Computed values

formula & symmetry & method & result & experiment \\
\hline
rhombohedral HgGe2Sb2 & R-3m & r2SCAN+rVV10 & energy of formation 0.16 eV per atom & - \\
defect chalcopyrite CdAl2Te4 & I-4 & G₀W₀@r2SCAN (with r2SCAN's spin-orbit coupling added) & computed least direct gap by G0W0 with spin-orbit coupling 2.74 eV; computed excess of the least direct gap over the band gap by G0W0 with spin-orbit coupling 0.00 eV & - \\
Pb2YSbO6 & C2/c & DD-RSH-CAM with spin-orbit coupling & computed excess of the least direct gap over the band gap by DD-RSH-CAM 0.00 eV & - \\
monoclinic CuO & C2/c & HSE06 & highest vibration at Γ, without the longitudinal shift, in HSE06 680 cm⁻¹; strength of the strongest infrared line in HSE06 364 km/mol per formula unit; strength per volume of all the infrared lines in HSE06 38.99 km/mol per Å³; share of the strongest infrared line in the strength of all, in HSE06 43 %; frequency of the strongest infrared line in HSE06 541 cm⁻¹ & highest zone-centre phonon = 633.5 cm⁻¹ (monoclinic tenorite, powder, in situ Raman) \\